Computed values

| formula | space group | case | theory | remark | average volume per atom [A^3/atom] | observed |
|---|---|---|---|---|---|---|
| Ta2Ag2C | R-3m | - | HSE06 | - | 16 | - |
| InCoMn2N | P4/mmm | - | SCAN | doubtful | 13 | - |
| ordered Ta1.5Nb0.5O5 | Cm | under 8 GPa | PET-OMat-S (machine-learned potential) | - | 14 | - |
| Ni2CoIrSi8 | R-3m | under 6 GPa | r2SCAN | - | 13 | - |
| ScKS2O8 | C2/m | - | PBEsol | - | 15 | - |
| ordered CuInS1.5Te0.5 | C2 | under 3 GPa | r2SCAN | - | 22 | - |
| ordered Ta1.5Nb1.5Pt | Pmm2 | - | PET-OMat-S (machine-learned potential) | - | 18 | - |
| BaZnO2 | P3121 | +2% uniaxial strain along [0001] | PBEsol | - | 17 | unstrained BaZnO2 (P3121): volume 16.84 Å³/atom (diffraction) |
| SnCoCa | P4/nmm | - | PBEsol | - | 22 | - |
| Mg2Ca6N | Fm-3m | - | r2SCAN | - | 31 | - |
| Te2Se | R3m | (0001)-plane biaxial strain: +2.4% | HSE06+D3 | - | 32 | - |
| MoBaS4 | I4_1/a | (001)-plane biaxial strain: +2.4% | PBEsol | - | 28 | - |
| Cd8Pb | I4/mmm | - | SOGGA | - | 22 | - |
| Al7Cd | Fm-3m | - | BLYP | - | 19 | - |
| C18Br6 | Fdd2 | under 1.5 GPa | LDA | - | 17 | C18Br6 (Fdd2) at ambient pressure: volume 19.28 Å³/atom (150 K, diffraction) |
| Pd4NiIr | Amm2 | - | r2SCAN | - | 14 | - |